First-principles data

| Formula | Symmetry | System | Theory | Elastic Debye temperature θ_D [K] | experiment |
|---|---|---|---|---|---|
| Se1 Si1 Y2 | P4/mmm | - | GGA-PBEsol | 350.5 | - |
| Cu1 O5 Sr3 Zn1 | Imm2 | - | MACE-MPA-0 (machine-learned potential) | 429.0 | - |
| Al1 B1 Ga1 P3 | C222_1 | - | PET-MAD-S 1.6 (machine-learned potential) | 599.8 | - |
| Au4 Ga1 In2 La2 Zn1 | C222 | - | r²SCAN | 145.1 | - |
| In1 Mg1 Pt2 | P4/mmm | - | HSE06 | 289.9 | - |
| Cd4SSe2Te | P-4m2 | - | LDA | 186.2 | - |
| Cu2 S2 Se1 Si1 | Imm2 | - | GGA-PBEsol | 355.1 | - |
| Al2 C2 Sr1 | P-3m1 | - | GGA-PBEsol | 702.7 | - |
| VNb5N3 | Cm | - | GGA-PBEsol | 583.1 | - |
| S1 Ti2 | P-3m1 | - | r²SCAN | 486.7 | - |
| Al1 B1 In1 P3 | P3m1 | - | LDA | 444.9 | - |
| B2 Ba1 O7 Sb2 | R32 | - | GGA-PBEsol | 309.2 | - |
| Ba1 Cd1 O6 Se2 | R-3 | - | GGA-PBEsol | 269.7 | - |
| Br2 Cd1 Cl2 Cs2 | I4/mmm | - | HSE06 | 132.2 | - |
| Mg1 Sc1 Zr2 | I-4m2 | - | GGA-PBEsol | 332.9 | - |
| Al5 As2 P2 Sb1 | I-4m2 | - | r²SCAN | 420.7 | - |
| Mo1 Ru2 Si1 | P4/mmm | - | LDA | 540.5 | - |
| Hf3TiSn8 | P422 | - | PET-OMat-S (machine-learned potential) | 205.8 | - |
| ordered Sn0.125Si0.875 | Cmm2 | - | GGA-PBEsol | 423.2 | - |
| O2 Te1 | P2_12_12_1 | - | GGA-PBEsol | 289.2 | O2 Te1 (P43212): Debye temperature = 235 K (single crystal, from elastic constants, resonant ultrasound elastic constants to 10 K) |
| RhGaS | Pmn21 | - | GAM | 337.2 | - |
| ZnSiN2 | R-3m | - | GGA-PBEsol | 754.8 | - |
| α-MgSO4 | - | at 2.5 GPa | GGA-PBEsol | 633.4 | - |
| Hf3 Rh1 | Fm-3m | - | GGA-PBEsol | 217.6 | - |
| Bi1 O6 Ra2 Sc1 | Fm-3m | - | GGA-PBEsol | 411.3 | - |
| N2 Ta1 Y1 | R-3m | - | GGA-PBEsol | 552.4 | - |
| Cl4 Cu2 Zn1 | P-42m | - | AM05 | 202.1 | - |
| Ru1 Zr2 | I4/mmm | - | GGA-PBEsol | 349.9 | - |
| P2 Pt1 Si1 | P-4m2 | - | LDA | 317.9 | - |
| In2 Ni1 Pd1 | Fm-3m | - | GGA-PBEsol | 244.2 | - |
| Li4TiSnN4 | C2/m | - | MACE-MPA-0 (machine-learned potential) | 662.5 | - |
| NbInSn | Cmcm | - | GGA-PBEsol | 325.7 | - |